compound; symmetry; system; theory; remark; result; expt.
ZnCuSe₂; R3m; (112̄0) slab, 4.0 Å thick layer; r2SCAN+D3(BJ); -; vacuum work function 5.98 eV; -
Ge2BiSbTe5; R3m; Sc substituting for Bi, 1 in 4; rVV10; -; ΔE_sub -2.20 eV; -
CuAl; -; (100)-oriented slab, thickness of about 9 Å, with substitution of the outermost Al by Pt; GGA-PBEsol; -; vacuum work function 4.56 eV; -
La6In8ICl; I4/m; -; WC; -; electronic DOS in a window of about ±0.4 eV centered on the Fermi energy 0.475 states/eV per atom; -
Ti₂Zr; P6/mmm; (101̄0) slab, 16.1 Å thick layer; GGA-PBEsol; -; "average nearest-neighbor distance 2.736 Å; distance between the top and bottom atomic planes of the slab 14.57 Å; shortest interatomic distance 2.574 Å"; -
zinc-blende magnesium selenide; F4̄3m; (110) slab, 10.5 Å thick layer; PW91; doubtful: it includes the strain energy of another functional's geometry; γ_surf 0.45 J m⁻²; -
FeCoNi; Imm2; -; DFT-LDA; -; "length of lattice vector a 2.395 Å; b 3.481 Å; lattice parameter c 7.310 Å; density 9.452 g/cm3; average nearest-neighbor distance 2.395 Å; shortest interatomic distance 2.395 Å"; -
Sn₂S₃Se; Cm; -; SevenNet-l3i5+D3(BJ) (machine-learned potential); -; volume per atom 23.6 Å^3/atom; -
HgCd₂Be₂Te₅; Cm; As substituting for Te (AsTe) (next to 1 Cd and 3 Hg), 1 of 15 replaced; vdW-DF2; doubtful: the moment doesn't fit the electron count, so bands are partly filled on this k-mesh; "net spin magnetization integrated over the cell 0.529 Bohr magnetons; maximum local spin moment 0.105 Bohr magnetons"; -
2H-WSSe; P6₃mc; -; r2SCAN+D3(BJ); -; calculated electronic band gap 1.05 eV; WSSe (P3m1): optical gap = 1.84 eV (film, 1 layer, photoluminescence band centre)
TeSe; P4/mmm; -; GGA-PBEsol; -; formation energy 0.07 eV per atom; -
thallium(I) fluoride-I; -; two-dimensional (2D) nanosheet, 2 layers thick; HSE06@PBE; -; IP 6.50 eV; -